Computed values

chromium gallium titanium selenide (Cr₃GaTiSe₈) (space group R3m), neutral selenium self-interstitial, 26 atoms per supercell, pure elements as reference; r²SCAN; energy of formation: 2.12 eV
cobalt nickel germanide (Co₃Ni₅Ge₈) (space group Pm), antimony incorporated on the germanium sublattice (site 2 of 8), on 1 of 16 sublattice sites; LDA; electronic density of states near the Fermi level (within about 0.4 eV): 0.409 states/eV per atom
BeCu2Cl4 (space group I-42m); GFN1-xTB (tight binding); compression modulus: 34 GPa
zirconium iridium antimonide (Zr₆IrSb₂) (space group P31m); r²SCAN; a-axis length: 7.865 angstrom; lattice parameter c: 3.675 angstrom
lanthanum antimonide (La₂Sb) (space group Pnma), (100) surface, film 10.3 angstroms in thickness; HSE06; work function: 2.50 eV
cadmium zinc iodide (CdZnI₄) (space group P4̄m2), gallium incorporated on the zinc sublattice, on 1 of 4 sublattice sites; r²SCAN+D3(BJ) (remark: doubtful: the moment doesn't fit the electron count, so bands are partly filled on this k-mesh); M_tot per cell: 0.778 μB; maximum site-projected spin moment: 0.229 μB
Sc₆Sb₂As₃Te (space group C2/m), neutral tellurium on the arsenic site (site 1 of 2), calculated in a cell of 36 atoms; PBEsol; electronic density of states near the Fermi level (within about 0.4 eV): 0.322 states/eV per atom
H₂VSeO₅ (space group P1̄); r²SCAN+D3(BJ); computed width of the largest electronic gap close to EF: 1.570 eV; computed energy of the lowest unoccupied state relative to the highest occupied state: 1.383 eV
cesium potassium gold arsenide (Cs₃K₂AuAs₂) (space group R3̄m), (112̄0) surface, film 8.9 angstroms in thickness; r²SCAN; average distance from each atom to its closest neighbor: 3.052 angstrom; film thickness t from the outermost nuclear positions: 6.709 angstrom; closest atom–atom distance: 2.508 angstrom
NpO2 (space group Fm-3m), La substituting for Np, 1 in 8; HSE06; computed width of the largest electronic gap close to EF: 2.196 eV; computed energy of the lowest unoccupied state relative to the highest occupied state: 0.000 eV; M_tot per cell: 20 μB; maximum site-projected spin moment: 2.916 μB; vs observed: NpO2 (Fm-3m): optical gap 2.85 eV (give or take 0.1, at room temperature, by optical absorption, on an epitaxial film)
BaSrMg₄ intermetallic (space group F4̄3m), neutral strontium self-interstitial, 24 atoms per supercell, pure elements as reference; MACE-MPA-0 (machine-learned potential); energy of formation: 2.24 eV
Ag₂ZnSnS₂Te₂ (space group Fmm2), neutral tin on the tellurium site, 32 atoms per supercell, pure elements as reference; PET-OMat-S (machine-learned potential); energy of formation: 0.37 eV